DFT results

LDA run on rhombohedral As3Sn4 (space group R-3m) finished: cell length a = 4.051 angstrom, c-axis lattice parameter = 35.523 angstrom [experiment: a = 4.09, c = 36.06 Å (laitakarite type)]
vdW-DF3-opt2 run on SrBi2Nb2O9 (space group Cmc21) finished: cell length a = 24.884 angstrom, unit-cell edge length b = 5.562 angstrom, c-axis lattice parameter = 5.565 angstrom [experiment: a = 25, b = 5.506, c = 5.506 Å (diffraction, on the paper's own axes)]
PBE run on dimorphite (As4S3) (space group Pnma) finished: cell length a = 9.639 angstrom, unit-cell edge length b = 8.900 angstrom, c-axis lattice parameter = 11.274 angstrom [experiment: a = 11.21, b = 9.9, c = 6.58 Å (diffraction, on the paper's own axes)]
HSE06+D3 run on tetragonal Ge2MnNa2Se6 (space group I4/mcm) (remark: D3 may have made this false) finished: cell length a = 7.558 angstrom, c-axis lattice parameter = 18.812 angstrom [experiment: a = 7.772, c = 19.077 Å (153 K, diffraction)]
PBEsol run on tetragonal Cu2Rb2S4Ti (space group P42/mcm) finished: cell length a = 5.522 angstrom, c-axis lattice parameter = 13.104 angstrom [experiment: a = 5.605, c = 13.154 Å (153 K, X-ray diffraction)]
revTPSS run on C40 vanadium disilicide (space group P6422) finished: cell length a = 4.517 angstrom, c-axis lattice parameter = 6.325 angstrom [experiment: a = 4.571 Å (hexagonal)]
PBEsol run on scheelite-type barium tungstate (space group I41/a) finished: cell length a = 5.608 angstrom, c-axis lattice parameter = 12.554 angstrom [experiment: a = 5.613, c = 12.72 Å (tetragonal)]
r²SCAN run on α-potassium lutetium tungstate finished: cell length a = 10.632 angstrom, unit-cell edge length b = 10.267 angstrom, c-axis lattice parameter = 7.485 angstrom, angle between the a and c axes = 130.82 ° [experiment: a = 10.576, b = 10.214, c = 7.487 Å (single crystal, single-crystal X-ray diffraction, on the paper's own axes)]
r²SCAN run on rhombohedral In2S5Zn2 (space group R3m) finished: cell length a = 3.884 angstrom, c-axis lattice parameter = 45.769 angstrom [experiment: a = 3.85, c = 46.27 Å (IIIa, 300 K)]
SCAN run on pyrite-type zinc disulfide finished: cell length a = 5.937 angstrom [experiment: a = 5.954 Å]
r²SCAN+rVV10 run on B33 HfPt finished: cell length a = 3.360 angstrom, unit-cell edge length b = 10.287 angstrom, c-axis lattice parameter = 4.271 angstrom
r²SCAN0 run on trigonal dichromium nitride (Cr2N) (space group P-31m) finished: cell length a = 5.015 angstrom, c-axis lattice parameter = 4.666 angstrom [experiment: a = 4.759 Å (hexagonal)]
B3LYP run on orthorhombic LaRh (space group Cmcm) finished: cell length a = 4.034 angstrom, unit-cell edge length b = 11.504 angstrom, c-axis lattice parameter = 4.295 angstrom
BEEF-vdW run on orthorhombic RbSb (space group P212121) finished: cell length a = 7.419 angstrom, unit-cell edge length b = 7.552 angstrom, c-axis lattice parameter = 13.164 angstrom [experiment: a = 7.315, b = 7.197, c = 12.815 Å (on the paper's own axes)]
optB88-vdW run on avicennite (thallium(III) oxide) finished: cell length a = 10.730 angstrom [experiment: a = 10.543 Å (avicennite, diffraction)]
HSE06 run on cesium silver indium chloride double perovskite finished: cell length a = 10.606 angstrom [experiment: a = 10.481 Å (cubic double perovskite (elpasolite), powder XRD)]
r²SCANh run on 3R-silver indium oxide finished: cell length a = 3.276 angstrom, c-axis lattice parameter = 18.904 angstrom [experiment: a = 3.276, c = 18.875 Å (3-layer polytype, powder X-ray diffraction)]
AM05 run on frohbergite (iron ditelluride) finished: cell length a = 5.162 angstrom, unit-cell edge length b = 6.148 angstrom, c-axis lattice parameter = 3.830 angstrom [experiment: a = 5.26 Å (ε, oP6, on the paper's own axes)]
PBE0 run on AlN (space group F-43m) finished: cell length a = 4.365 angstrom [experiment: a = 4.373 Å (zincblende)]
r²SCANh run on TmNi2B2C (space group I4/mmm) finished: cell length a = 3.464 angstrom, c-axis lattice parameter = 10.412 angstrom [experiment: a = 3.487, c = 10.586 Å (295 K, neutron diffraction)]
RPBE run on monoclinic BaS2Sn (space group P21/c) (remark: it relaxed far from the starting structure) finished: cell length a = 6.315 angstrom, unit-cell edge length b = 12.951 angstrom, c-axis lattice parameter = 6.424 angstrom, angle between the a and c axes = 92.77 ° [experiment: a = 6.092, b = 12.162, c = 6.246 Å (monoclinic, P21/c setting, powder XRD, on the paper's own axes)]
HSEsol run on perovskite O3TiY finished: cell length a = 5.671 angstrom, unit-cell edge length b = 7.511 angstrom, c-axis lattice parameter = 5.267 angstrom [experiment: a = 5.692, b = 7.623, c = 5.343 Å (290 K, X-ray diffraction, on the paper's own axes)]
MS2 run on hcp erbium finished: cell length a = 3.526 angstrom, c-axis lattice parameter = 5.460 angstrom [experiment: a = 3.559, c = 5.585 Å (hcp, 297 K)]
PBEsol run on LiOH (space group P4/nmm) finished: cell length a = 3.520 angstrom, c-axis lattice parameter = 4.288 angstrom [experiment: a = 3.553, c = 4.348 Å]